Calculated properties

When monoclinic ordered MgSn0.75Ge0.25N2 [Pm, monoclinic] is calculated with r2SCAN+rVV10, the bulk elastic modulus is 143 GPa.
We ran DFT (r2SCAN) on the tetragonal Fe3Rh2Ir3 (103) surface [P4/mmm, tetragonal] and found that its work function Φ is 4.80 eV.
When monoclinic K5Re(CN)6 [C2/m, monoclinic] is calculated with DD-r2SCANH with spin-orbit coupling, the computed bandgap is 5.42 eV.
We ran r2SCAN+U on monoclinic LiVO2 [C2/m, monoclinic] and found that its bulk elastic modulus is 130 GPa.
When monoclinic Si13As9 [P2/m, monoclinic] is calculated with DFT (r2SCAN), the ρ is 3.01 g cm⁻³, the energy above the convex hull of competing phases is 30 meV/atom and the E_coh is 4.00 eV/atom.
When tetragonal ScHfCu4 [P4/mmm, tetragonal] is calculated with DFT (PBEsol), the electrical resistivity due to phonon scattering at 300 K along the least resistive direction is 20.92 μΩ-cm, the resistivity anisotropy ρ_max/ρ_min is 3.15, the electron-phonon resistivity at 77 K in the Ziman approximation is 4.69 μΩ-cm, the temperature coefficient of resistivity (TCR) due to electron-phonon scattering at 300 K is 0.356 % per K, the electron momentum relaxation time at 300 K (Drude model) is 13.0 fs and the Drude plasma frequency ωp from PBEsol is 3.73 eV.
We ran hybrid DFT (HSE06) on ZnTe and found that its computed min. direct gap is 2.32 eV and its computed band gap including spin-orbit coupling is 2.02 eV. In experiments on it, the band gap is 2.26 eV (298 K) and the band gap is 2.25 eV (zinc blende).
We ran DD-r2SCANH with spin-orbit coupling on monoclinic K2TlP7 [Cc, monoclinic] and found that its excess of the smallest direct bandgap over the fundamental bandgap at the DD-r2SCANH level is 0.00 eV.
We ran DFT (r2SCAN) on monoclinic Mn3Al4Si2C2 [C2/c, monoclinic] and found that its largest site-resolved magnetic moment is 3.06 Bohr magnetons, its μ_0M_s is 0.00 T, its magnitude of the spin polarization at the Fermi level is 0.00 % and its energy by which FM order is favored over the best competing order is -104.3 meV per magnetic atom.
When the (2-1-12) surface of LiCaPO4 [P31c] is calculated with DFT (PBEsol), the specific surface energy is 0.86 J/m^2.
We ran Boltzmann equation in r2SCAN on orthorhombic NaGaO2 [Pna21, orthorhombic] (temperature: 300) and found that its average κL at 300 K (BTE, r2SCAN) is 9.26 W/(m K), its worst-direction phonon thermal conductivity kph at 300 K (Boltzmann transport, r2SCAN) is 7.84 W/(m K), its highest-to-lowest directional ratio of lattice thermal conductivity κl at 300 K obtained by solving the BTE with r2SCAN force constants is 1.33, its mean ratio of phonon line width to phonon frequency at 300 K (DFT-BTE, r2SCAN) is 1.80 % and its Wigner coherence term as a fraction of the total lattice thermal conductivity at 300 K (r2SCAN, Boltzmann transport) is 4.49 %.
When CaTh2O5 [P21/c] is calculated with r2SCAN with independent particles and HSE06's gap, the Abbe's number is 42.0, the spread of the absorption onset energy E_onset between polarisations is 0.12 eV, the electronic contribution to the relative permittivity at the independent-particle level is 4.04 and the linear absorption coefficient at a wavelength of 589 nm is 0.00 per μm.
We ran hybrid DFT (HSE06) on orthorhombic MgTeO4 [Cmmm, orthorhombic] and found that its atomic volume is 11.1 Å3/atom.
We ran Boltzmann transport at a constant relaxation time (r2SCAN's bands fitted to HSE06's, with spin-orbit coupling) on tetragonal NaMgSb [P4/nmm, tetragonal] (temperature: 900, bands: hse06, doping: 19) and found that its n-type Seebeck coefficient S (10¹⁹ cm⁻³, 900 K, CRTA) is -451 μV/K, its electron inertial (conductivity) effective mass at 900 K for n = 10¹⁹ cm⁻³ is 0.47 m₀, its complexity factor at 900 K under 10¹⁹ cm⁻³ electron doping is 3.7, its maximum n-type power factor at 900 K (τ = 10 fs) is 58.9 μW/(cm K²), its doping-optimised n-type power factor along the most favourable axis at 900 K for a 10 fs scattering time is 72.3 μW/(cm K²) and its best-to-worst-axis S²σ ratio at 900 K, at the electron concentration that maximises the best-axis S²σ is 2.2.
When tetragonal LaIr2Be2 [I4/mmm, tetragonal] is calculated with DFT (r2SCAN), the ρ is 11.21 g cm⁻³, the E_coh is 5.70 eV/atom and the N(EF) is 0.339 per eV per atom.
When alpha-HfW2O8 is calculated with DFT (r2SCAN), the optical dielectric constant is 3.31, the frequency of the lowest-lying optic mode at the zone centre is 39 cm⁻¹ and the maximum phonon frequency ω_max at Γ (with NAC) is 1042 cm⁻¹.
When tetragonal TaPd4 [I4/m, tetragonal] is calculated with DFT (PBEsol), the magnetic moment per atom is 0.00 μB per atom.
When MgZr6S8 [Fm-3m] is calculated with DFT (r2SCAN), the ρ is 4.88 g cm⁻³, the energy above the convex hull of competing phases is 204 meV/atom, the E_coh is 5.58 eV/atom and the N(EF) is 0.59 per eV per atom.
When Sc2ZrNbN4 [R-3m] is calculated with DFT (r2SCAN), the ΔHf is -1.91 eV/atom.
We ran hybrid DFT (HSE06) on monoclinic CuAuO3 [Cc, monoclinic] and found that its computed min. direct gap is 1.96 eV.
We ran r2SCAN+rVV10 on hexagonal NiZrS2 [P63mc, hexagonal] (NSP calculation) and found that its atomic volume is 16.8 Å3/atom.
We ran hybrid DFT (HSE06) on orthorhombic Hf2N2Te [Immm, orthorhombic] and found that its computed bandgap is 1.54 eV.
When tetragonal Ag2BeSiS4 [I-4, tetragonal] is calculated with DFT (r2SCAN), the ρ is 4.14 g cm⁻³, the energy above the convex hull of competing phases is -3 meV/atom and the E_coh is 3.91 eV/atom.
When rhombohedral TlHg3Cd3GeAs3Se12 [R3, rhombohedral] is calculated with r2SCAN+rVV10, the ΔHf is -0.34 eV/atom.
When monoclinic GeSiB5 [C2, monoclinic] is calculated with the Wannier-Mott model (on r2SCAN's masses and permittivity) (remark: by the Wannier-Mott model), the computed binding energy of the exciton associated with the optical gap is 0.07 eV.
When monoclinic NaNiO2 [C2/m, monoclinic] is calculated with r2SCAN+U, the wavenumber of the softest optical mode at Γ across the two spin configurations is 130 cm⁻¹ and the spin-induced phonon frequency shift at the Gamma point is 18 cm⁻¹.
When monoclinic KTlRe2O8 [P21, monoclinic] is calculated with DFT (r2SCAN), the atomic volume is 18.5 Å3/atom.
We ran DFT (r2SCAN) on tetragonal Y5Ni2Bi [I4/mcm, tetragonal] and found that its current spin polarisation (positive for majority spin) is 0.00 %, its ħω_p (minimum over directions) is 1.76 eV, its largest principal value of the plasma frequency tensor is 1.97 eV, its ρ × λ is 32.0 10⁻¹⁶ Ω m², its resistivity–mean free path product along the most favorable axis is 30.7 10⁻¹⁶ Ω m² and its (ρλ)_max (worst axis) is 32.7 10⁻¹⁶ Ω m².
When hexagonal ScSe [P63/mmc, hexagonal] is calculated with DFT (r2SCAN), the atomic volume is 20.4 Å3/atom. In the lab, ScSe (Fm-3m) shows a volume of 20.09 Å³/atom (diffraction).
When trigonal ZnHfN2 [P3m1, trigonal] (temperature: 300, mass of: Hf, mass: 72.6) is calculated with Boltzmann equation in r2SCAN, with Hf's mass set to 72.6, the relative coherence contribution to the lattice thermal conductivity at 300 K (BTE, r2SCAN, one element's mass changed) is 2.66 %, the four-phonon contribution to the total scattering rate of heat-carrying phonons at 300 K with one element's mass modified (BTE, r2SCAN) is 9.4 %, the phonon MFP at 50% κL accumulation at 300 K from the r2SCAN BTE with the atomic mass of one element modified is 18.6 nm, the a-axis lattice thermal conductivity κ_lat at 300 K with mass substitution on one element (r2SCAN, phonon BTE) is 9.40 W/(m K), the phonon thermal conductivity along the b axis at T = 300 K from r²SCAN Boltzmann transport calculations with the mass of one atomic species modified is 9.40 W/(m K) and the lattice thermal conductivity along the c axis at 300 K (BTE, r2SCAN, one element's mass modified) is 7.67 W/(m K).
We ran r2SCAN+rVV10 on CsRb2BaBi4O12 [P4/mmm] and found that its atomic volume is 15.4 Å3/atom.
We ran hybrid DFT (HSE06) on orthorhombic IrBeB [Pnma, orthorhombic] and found that its ρ is 11.90 g cm⁻³ and its energy above the convex hull of competing phases is 146 meV/atom.